Simulation summary

Q: What does r2SCAN meta-GGA give for filled beta-cristobalite-type CsTaN2 (Fd-3m)?
A: The calculated lowest direct bandgap including spin-orbit interaction is 2.46 eV.
Experimentally, it has a band gap of 2.2 eV (powder, diffuse reflectance).

Task: estimate the r2SCAN meta-GGA result for Sr2Os3B5 (C2).
Answer: Sr-4d N(E_F) per eV per Sr atom 0.32, Os-5d N(E_F) per eV per Os atom 0.52 and B-2p N(E_F) per eV per B atom 0.16

Q: What does r2SCAN meta-GGA give for MgBe2N2 (P-3m1)?
A: The per-atom electron population of the occupied N(2p) states is 4.5 and the nitrogen 2p band centre (filled states only, valence band top at zero) is -3.05 eV.

Task: estimate the r2SCAN+rVV10 result for C16H20N4O4 (P-1).
Answer: electron effective mass along the a axis 2.1 mₑ and electron effective mass along a direction 19° from the reciprocal axis c* 37 mₑ